First-principles data

## NiSn in P213
DFT-r2SCAN results
average volume per atom: 16.1 Å^3/atom
observed: NiSn (P63/mmc): volume = 18.18 Å³/atom (diffraction)

## NiCu2 in I4/mmm, -2.4% uniaxial strain along [110], other dimensions held
PET-OMAD-S (machine-learned potential) results
remark: without LO-TO splitting
top zone-centre optical mode: 267 cm-1

## Ta2WNb2 in I4mm
DFT-r2SCAN results
electrical resistivity at 300 K: 14.6 μΩ cm

## MnCo3Ga4 in P4/mmm, +1% uniaxial strain along [001]
DFT-r2SCAN results
⟨ε⊥⟩: 0.513 %

## MgS2 in R-3m
DFT-r2SCAN results
highest Γ-point phonon frequency of the simulation cell: 522.3 cm-1

## B2AsSb in R3m, +1.5% uniaxial strain along [1-100]
DFT-PBEsol results
lowest zone-center optical phonon frequency (negative if imaginary): 109.1 cm-1
lattice thermal conductivity at 300 K, averaged over x, y and z: 265.1 W/(m K)
κL (⊥ c, 300 K): 306.4 W/(m K)
c-axis κ_lat at 300 K: 182.6 W/(m K)
average lattice thermal conductivity of the isotopically pure crystal at 300 K: 332.1 W/(m K)

## NaBiTi2O6 in P4mm
r2SCAN+D3(BJ)-ATM results
ε(0): 34.1
observed: Bi0.5Na0.5TiO3 (alloy, R3c): static permittivity = 302.6 (ceramic, at 1 kHz)

## In3Ga2P2As3 in C2
PET-MAD-S 1.6 (machine-learned potential) results
E_form: -0.40 eV/atom

## K2AlInO4 in P2/m
r2SCAN+D3(BJ) results
ε(0): 11.4

## MgPb2I6 in C2/m
PET-MAD-S 1.6+D3(BJ) (machine-learned potential) results
remark: without LO-TO splitting
top zone-centre optical mode: 201 cm-1

## InGaSeTe in P3m1, -1.5% biaxial strain in the (0001) plane
r2SCAN+D3(BJ) results
energy difference ΔE with respect to the unstrained lattice: 3.798 meV atom⁻¹
mean in-plane stress σ∥ (positive = tensile): -1.387 GPa

## CoSbS in Pmn21, on the lattice of CoAsS
TM results
density of electronic states g(E) within roughly 0.2 eV on either side of the Fermi level: 0.105 states/eV per atom

## In2AlPSb2 in Cm, at 2 GPa
DFT-r2SCAN results
average volume per atom: 28.8 Å^3/atom

## CsNa2I3 in P-3m1
PBEsol0 results
lowest zone-center optical phonon frequency (negative if imaginary): 38.37 cm-1

## InAl4Sb4As in Cm
DFT-HSE06 results
volumetric mass density: 4.505 g/cm³
mean NN distance: 2.610 angstrom
cell length a: 14.38 angstrom
b: 4.343 angstrom
lattice constant c: 10.65 angstrom
conventional unit cell angle β: 119.5 °

## InCu3S2 in C2/m
DFT-PBEsol results
average volume per atom: 16.9 Å^3/atom

## H2AlBr5 in P1
HSE06+D3(BJ) results
remark: without LO-TO splitting
top zone-centre optical mode: 2455 cm-1

## Bi2S3 in R-3c
DFT-PBEsol results
remark: without LO-TO splitting
top zone-centre optical mode: 284 cm-1

## TaRu3Al2 in P4/mmm
MS-B86bl results
computed bandgap: 0.00 eV

## Cu2InGaS4 in I-4, +3.6% shear strain between [001] and [110]
PET-OMat-S (machine-learned potential) results
remark: without LO-TO splitting
top zone-centre optical mode: 324 cm-1

## MnCo4Cd2In in Pmmm, on the lattice of MnCo4Al2In
DFT-r2SCAN results
net magnetic moment μ: 1.05 μ_B/atom

## LuAuO2 in P63/mmc
N12 results
effective mass of electrons: 0.64 m₀

## anti-K2NiF4-type K4OBr2
optB86b-vdW results
computed bandgap: 0.95 eV

## In3GaAlP5 in Cm
PET-OMat-S (machine-learned potential) results
polycrystalline shear modulus in the Voigt-Reuss-Hill approximation: 36.89 GPa
aggregate Young's modulus Y (VRH): 93.27 GPa
ν (Hill average): 0.264
HV (empirical estimate): 5.570 GPa
isotropic aggregate VP: 5.284 km s⁻¹
transverse wave speed cT in a polycrystalline solid: 2.992 km s⁻¹